Compound & Symmetry & System & Method & Remark & Result & experimental value \\
\hline
C23H11F5O2S2 & P-1 & at 2 GPa & rVV10 & - & average volume per atom 9.5 Å3/atom & C23H11F5O2S2 (P-1) at ambient pressure: volume = 11.21 Å³/atom (293 K, diffraction) \\
Hg3ZnS2Te2 & P3m1, No. 156 & +2.4% (0001) biaxial strain, out-of-plane dimension fixed & r2SCAN & - & nearest-neighbor distance averaged over all atoms 2.588 angstrom; distance from tellurium to the closest atom in its first coordination shell 2.708 angstrom; maximum first-shell bond length around tellurium 2.851 angstrom & - \\
FePt2Pd & Pmmm & - & PBEsol & without LO-TO splitting & highest-frequency Γ mode without LO–TO splitting 218 cm-1 & - \\
Ba2InP2 & Cmc21, No. 36 & (001)-plane biaxial strain: +1.5% & MVS & - & calculated bandgap 0.00 eV & - \\
TiW6Al & R-3m, No. 166 & - & r²SCAN+SOC & - & density of electronic states g(E) within roughly 0.2 eV on either side of the Fermi level 0.611 states/eV per atom & - \\
Sr3Sc2ZrO9 & P-3m1 & - & TPSS & - & density of electronic states g(E) within roughly 0.4 eV on either side of the Fermi level 0.715 states/eV per atom & - \\
Nb4ZrFe5 & P4/mmm & at 6 GPa & r2SCAN & - & total magnetic moment per atom 0.47 μ_B/atom & - \\
Li2InAlS2TeSe & P1, No. 1 & - & HSE06 & doubtful: it includes the strain energy of another functional's geometry & formation enthalpy -1.08 eV per atom & - \\